Computed values

optB86b-vdW run on diamond cubic Si (Fd-3m) (remark: without LO-TO splitting) finished: maximum zone-center phonon frequency (no LO-TO splitting) = 506 cm^-1 [experimental value: highest zone-centre phonon = 520 cm⁻¹ (diamond cubic, single crystal, micro-Raman)]
PET-OMAD, harmonic, on a structure that the potential relaxed and DFT didn't run on covellite CuS (remark: without LO-TO splitting) finished: maximum zone-center phonon frequency (no LO-TO splitting) = 444 cm^-1 [experimental value: CuS (P63/mmc): highest zone-centre phonon = 475 cm⁻¹ (film, Raman spectroscopy)]
vdW-DF-cx run on rock-salt CaS (remark: without LO-TO splitting) finished: maximum zone-center phonon frequency (no LO-TO splitting) = 234 cm^-1 [experimental value: highest zone-centre phonon = 229 cm⁻¹ (single crystal, infrared reflection)]
PET-MAD, harmonic, on a structure that the potential relaxed and DFT didn't run on 1T-PtS₂ (remark: without LO-TO splitting) finished: maximum zone-center phonon frequency (no LO-TO splitting) = 339 cm^-1 [experimental value: PtS2 (P-3m1): highest zone-centre phonon = 343 cm⁻¹ (film, Raman)]